Lattice constant c, by material and method

### alpha-AgGaO2 (R-3m)
| source | value | notes |
|---|---|---|
| HSE06 | 18.56 Å | calculated |
| LDA | 18.32 Å | calculated |
| r2SCAN | 18.63 Å | calculated |
| expt. | 18.555 Å | 3-layer polytype, powder XRD |
| expt. | 18.523 Å | 3-layer polytype, powder XRD |
| expt. | 18.534 Å | 3-layer polytype, powder |

### tetragonal TmAgTe2
| source | value | notes |
|---|---|---|
| PBEsol | 4.621 Å | calculated |
| expt. | 4.526 Å | low-temperature tetragonal, powder XRD |
| expt. | 4.53 Å | polycrystal, powder XRD |

### YRbO2 (R-3m)
| source | value | notes |
|---|---|---|
| PBEsol | 19.34 Å | calculated |
| HSE06 | 21.93 Å | calculated |
| expt. | 19.5 Å | α-NaFeO2 type |

### Sr3Fe2O5Br2 (I4/mmm)
| source | value | notes |
|---|---|---|
| PBE+D3(BJ) | 25.56 Å | calculated |
| PBEsol | 25.88 Å | calculated |
| expt. | 25.425 Å | powder XRD |
| expt. | 25.415 Å | diffraction |

### BaZnSn (P63/mmc)
| source | value | notes |
|---|---|---|
| r2SCAN | 9.981 Å | calculated |
| expt. | 9.843 Å | diffraction |

### stannite-type Zn2CuGaS4
| source | value | notes |
|---|---|---|
| r2SCAN | 10.63 Å | calculated |
| PBEsol | 10.59 Å | calculated |
| expt. | 10.587 Å | 299 K, diffraction |

### K2CdSe2O6 (R-3m)
| source | value | notes |
|---|---|---|
| LDA | 18.4 Å | calculated |
| PBEsol | 18.93 Å | calculated |
| PBE | 19.4 Å | calculated |
| expt. | 18.949 Å | 298 K, diffraction |

### Tb3FeGaS7 (P63)
| source | value | notes |
|---|---|---|
| PBE | 6.149 Å | calculated |
| expt. | 6.09 Å | powder XRD |
| expt. | 6.102 Å | 173 K, X-ray diffraction |

### K3VO8 (I-42m)
| source | value | notes |
|---|---|---|
| r2SCAN | 7.592 Å | calculated |
| expt. | 7.708 Å | powder diffraction |
| expt. | 7.73 Å | powder X-ray diffraction |

### LaSb5O12 (R-3m)
| source | value | notes |
|---|---|---|
| r2SCAN | 16.55 Å | calculated |
| PBEsol | 16.48 Å | calculated |
| expt. | 16.467 Å | single crystal, 295 K, single-crystal XRD |

### Gd3Ag2Al7 (R-3m)
| source | value | notes |
|---|---|---|
| PBE+U | 26.5 Å | calculated |
| expt. | 26.382 Å | diffraction |

### Pd5ZnSe (P4/mmm)
| source | value | notes |
|---|---|---|
| PBEsol | 6.912 Å | calculated |
| r2SCAN | 7 Å | calculated |
| expt. | 6.913 Å | single crystal, 100 K, single-crystal synchrotron X-ray diffraction |